Computed values

According to PBEsol, ScGaAlN3 [P3m1] has an elastic Debye temperature of 813.8 K.
At the PBEsol level, MoH2 [Fm-3m] shows a volume of 6.9 Å³/atom.
According to r²SCAN, tetragonal TlInTe2 [I4/mcm] has a formation energy of -0.49 eV/atom.
At the HSE06@PBE level, matlockite-type BaFI [P4/nmm] shows a calculated band gap of 4.82 eV.
According to r²SCAN0, CdHgSeTe [R3m] has a calculated band gap of 1.27 eV.
At the HSE06 level, rock-salt RbI [Fm-3m] (at 4 GPa) shows a calculated band gap of 5.53 eV. In the lab, RbI (rocksalt, Fm-3m) at ambient pressure shows a band gap of 6.1 eV.
According to r²SCAN, half-Heusler LiZnP has a formation energy of -0.67 eV/atom.
According to r²SCAN, Li2ZrN2 [P-3m1] (-1.6% biaxial strain in the (0001) plane) has a calculated smallest direct gap of 2.653 eV.
According to revPBE, Ag2Cd [R-3m] has a density of states within about 0.2 eV of the Fermi level of 0.292 states/eV per atom.
At the LDA level, YGaN2 [P3m1] shows a volume of 14.2 Å³/atom.
According to r²SCAN, Na2F [P-3m1] has a formation energy of -1.85 eV/atom.
According to PET-OMAD-S (machine-learned potential), NbWC [Pmn21] has a lowest optical phonon at the zone centre (negative if imaginary) of 117.0 cm⁻¹.